DFT results

compound  symmetry  system  theory  remark  result  experiment
TmAcWO6  #149  self-trapped hole  r2SCAN  -  trapping energy 0.78 eV; trap level above the valence band edge 2.27 eV; distortion energy E_dist 1.49 eV; hopping barrier 0.36 eV  -
Ba2Mg0.75Zn0.25TeO6  #225  random alloy  r2SCAN  -  alloy formation energy relative to the end members -0.2 meV atom⁻¹; enthalpic interaction parameter -0.010 eV per shared site; density 6.56 g cm⁻³; relative excess volume V^E/V_Vegard 0.0 %  -
ZrRh3B  #221  V(Rh)× defect, Rh-rich growth conditions  r2SCAN  -  energy of formation with atoms fixed at their unrelaxed positions 2.63 eV; net moment change 0.0 μ_B  -
RbOH (rubidium hydroxide)  #36  (010) slab, H termination above O  r2SCAN  -  average surface stress (fxx + fyy)/2 (positive in tension) 0.1 N/m  -
m-lanthanum niobate  -  V(O)× defect, 8f site at (0.24, 0.47, 0.18), O-rich conditions  r2SCAN  -  energy of formation with atoms fixed at their unrelaxed positions 6.23 eV; net moment change 0.0 μ_B  -
Ba3Bi2(PO4)4  #15  Cl(O) defect, at (0.07, 0.09, 0.05), Wyckoff 8f  r2SCAN with HSE06 band edges  -  zero-phonon transition energy for hole capture by the q = 0 defect 3.87 eV; Franck-Condon shift dFC for capture of a hole by a center of charge 0 1.50 eV; ⟨ħω⟩ (h⁺ capture, initial q = 0) 48 meV; classical barrier for nonradiative hole capture in charge state 0 0.94 eV; peak emission energy Eem for hole capture at charge 0 (if radiative) 2.37 eV; emission linewidth at 300 K for hole capture by the 0 charge state 0.74 eV  -
Be2Sn2As3P  #5  Cr(Sn) defect  r2SCAN with HSE06 band edges  -  emission FWHM at 300 K for electron capture in charge state 0 0.25 eV  -
Sr3V0.5Ti1.5O7  I4/mmm  random alloy  r2SCAN+U  -  mean atomic volume 12.9 Å³ per atom  -
MgS  R3m  S vacancy, site 3a at 0 0 0.31  DD-RSH-CAM  further charges may be stable  (0/2+) thermodynamic transition level above the valence band edge 3.24 eV; (0/2+) thermodynamic transition level below the conduction band edge 2.37 eV; (−/0) thermodynamic transition level above the valence band edge 5.22 eV; (−/0) thermodynamic transition level below the conduction band edge 0.38 eV  -
low-pressure magnesium boron nitride  -  V(N) defect, 2c site (1/3, 2/3, 0.25)  DD-RSH-CAM  further charges may be stable  (+/2+) thermodynamic transition level above the valence band edge 1.03 eV; (+/2+) thermodynamic transition level below the conduction band edge 2.51 eV; (0/+) thermodynamic transition level above the valence band edge 3.47 eV; (0/+) thermodynamic transition level below the conduction band edge 0.07 eV  -
La4RuAu3(010)  #6  La2RuAu termination above La2Au2  r2SCAN  -  vacuum work function 2.80 eV  -
AgZnInSe3  #8  In(Zn) defect  r2SCAN+rVV10 with HSE06 band edges  -  (0/+) thermodynamic transition level above the valence band edge 0.94 eV; (0/+) thermodynamic transition level below the conduction band edge 0.01 eV  -
Mg(OH)F (magnesium hydroxyfluoride)  #62  (100) slab, O termination above H, from the bulk band edges  r2SCAN  -  conduction band minimum below the vacuum level 0.87 eV  -
In3TeSe3  R-3  (0001) surface, ending in 3 Se over 3 In  r2SCAN+rVV10  -  vacuum work function 5.02 eV  -
Ba2CaWO6 (barium calcium tungstate)  #87  Ba(Ca) defect  r2SCAN with HSE06 band edges  -  (+/2+) thermodynamic transition level above the valence band edge 1.04 eV; (+/2+) thermodynamic transition level below the conduction band edge 3.28 eV; (0/+) thermodynamic transition level above the valence band edge 1.22 eV; (0/+) thermodynamic transition level below the conduction band edge 3.11 eV  -
inverse perovskite Dy3InN(110)  -  a half layer of Dy termination above DyInN  r2SCAN  -  Dy surface-atom displacement along the outward normal, referenced to the slab center -0.26 Å  -
SnS2 (tin disulfide)  #227  V(Sn) defect  r2SCAN with HSE06 band edges  -  zero-phonon transition energy for hole capture by the q = +1 defect 1.05 eV; Franck-Condon shift dFC for capture of a hole by a center of charge +1 0.85 eV; ⟨ħω⟩ (h⁺ capture, initial q = +1) 19 meV; lower-bound estimate of the Huang–Rhys parameter S for hole trapping in charge state +1 44.5; classical barrier for nonradiative hole capture in charge state +1 0.01 eV  -
MgZn3S4  #121  Al(Zn) defect, Wyckoff position 2b at (0, 0, 0.5), most favourable chemical potential limit for the defect  r2SCAN with HSE06 band edges  -  formation energy (EF = Eg/2) -0.44 eV  -
CeSnAsN  #166  -  r2SCAN+rVV10  -  mean atomic volume 21.9 Å³ per atom  -
BaCuSeF(101)  #129  Ba termination above CuF, from the bulk band edges  HSE06  -  ionisation energy 2.69 eV  BaCuSeF (P4/nmm): ionisation energy 5.17 eV (film, XPS/UPS)
beta-Ga2O3  C2/m  Fe on Ga's site next to S on O's site  HSE06  shallow levels aren't counted  lowest stable charge state -1 e  -
NaY(PO4)F  #12  O(i) defect  HSE06  -  (+/2+) thermodynamic transition level above the valence band edge 0.74 eV; (+/2+) thermodynamic transition level below the conduction band edge 6.78 eV; (0/+) thermodynamic transition level above the valence band edge 1.12 eV; (0/+) thermodynamic transition level below the conduction band edge 6.40 eV; (2−/0) thermodynamic transition level above the valence band edge 3.74 eV; (2−/0) thermodynamic transition level below the conduction band edge 3.78 eV  -
BaZnAsF  #129  Ba(Zn) defect, at the allowed chemical potentials that minimize its formation energy  r2SCAN with HSE06 band edges  -  defect formation energy of the +2 charge state for EF at the valence band edge 3.98 eV; defect formation energy of the 0 charge state for EF at the valence band edge 3.35 eV  -
SrHgSn(10-12)  #186  a half layer of Hg termination above Sn and 2 Sr  r2SCAN  -  vacuum work function 3.27 eV  -
Ba3AsN(110)  #12  BaAs termination above 2 Ba  r2SCAN+rVV10  -  Ba surface-atom displacement along the outward normal, referenced to the slab center -0.01 Å; As surface-atom displacement along the outward normal, referenced to the slab center -0.47 Å  -
CuCr2O4  I41/amd  (101) surface, ending in Cr over Cu  r2SCAN  -  vacuum work function 2.52 eV  -
CdZn4Te4S  #44  In(Cd) defect  r2SCAN+rVV10 with HSE06 band edges  -  number of unpaired spins in charge state +1 0.00; number of unpaired spins in charge state 0 1; number of unpaired spins in charge state -1 0.00  -
titanite-type CaAlSiO4F  -  V(O) defect, 8f (0.2, 0.43, 0.91), growth conditions giving the lowest defect formation energy  r2SCAN with HSE06 band edges  further charges may be stable  formation energy (EF = Eg/2) 1.52 eV  -
Ga2S3  Imm2  Ga on S's site, site 4d at 0 0.33 0.24  HSE06  further charges may be stable  (−/+) thermodynamic transition level above the valence band edge 1.11 eV; (−/+) thermodynamic transition level below the conduction band edge 1.47 eV  -
KF·2H2O(100)  #26  0.5 F (out of FH2O) termination above H, from the bulk band edges  HSE06  -  ionisation energy 8.26 eV  -
Zn2NiO4  #74  -  r2SCAN  -  closest Ni–O contact distance 1.86 Å; closest Zn–O contact distance 1.92 Å  -
NaPr(SeO4)2  #2  V(Pr) defect  r2SCAN with HSE06 band edges  4f levels left out  (3−/2−) thermodynamic transition level above the valence band edge 2.89 eV; (3−/2−) thermodynamic transition level below the conduction band edge 2.89 eV  -